| Crystal | Space group | Case | Method | Result | measured |
|---|---|---|---|---|---|
| AlBAs2 | R3m | - | r2SCAN meta-GGA | calculated band gap 0.7 eV | - |
| stishovite (SiO2) | - | [110] axis strained uniaxially by -3.6% | BKS (force field) | volume 7 Å³/atom | unstrained SiO2 (P42/mnm): volume 7.77 Å³/atom (300 K, diffraction) |